Simulation summary

PET-MAD-S 1.6 (machine-learned potential) gives In₄Ga₂P₃As₃ (Cm) a volume of 25 Å³/atom.

PET-MAD-S 1.6 (machine-learned potential) predicts that gallium indium nitride (GaIn₅N₆) (P3m1) has a volume of 15 Å³/atom.

DFT-PBE predicts that bismuth aluminum oxide (Bi₃AlO₆) (R3) has a volume of 15 Å³/atom.

PBE+D3(BJ) predicts that HfSiO4 (F-43m) has a volume of 23 Å³/atom. In the lab, HfSiO4 (I41/amd) shows a volume of 10.73 Å³/atom (diffraction).

SevenNet-l3i5 (machine-learned potential) gives Li6CSe (P-6m2) (at 6 GPa) a volume of 12 Å³/atom.

DFT-PBEsol gives nickel silicide (Ni₇Si₄) (P-6m2) (+1.5% equibiaxial strain in (0001)) a volume of 11 Å³/atom.

PET-OMat-S (machine-learned potential) gives Ti6AlSiC4 (P-6m2) (-1% uniaxial strain along [1-100]) a volume of 12 Å³/atom.

DFT-PBEsol gives MnFe₂Ni₉ intermetallic (Cmmm) (at 3 gigapascals) a volume of 11 Å³/atom.

SCAN gives tantalum chromium vanadium nitride (TaCr₃VN₅) (Cm) (+1.2% [010] uniaxial strain) a volume of 9 Å³/atom.

DFT (LDA) predicts that cesium lead arsenide (CsPb₄As₃) (P4/mmm) has a volume of 32 Å³/atom.

DFT-PBEsol gives Al₂CO (aluminium monoxycarbide) (P-6m2) (at 3 gigapascals) a volume of 10 Å³/atom.

MACE-MPA-0 (machine-learned potential) predicts that PbGe₂SiSe₅ (Cm) has a volume of 26 Å³/atom.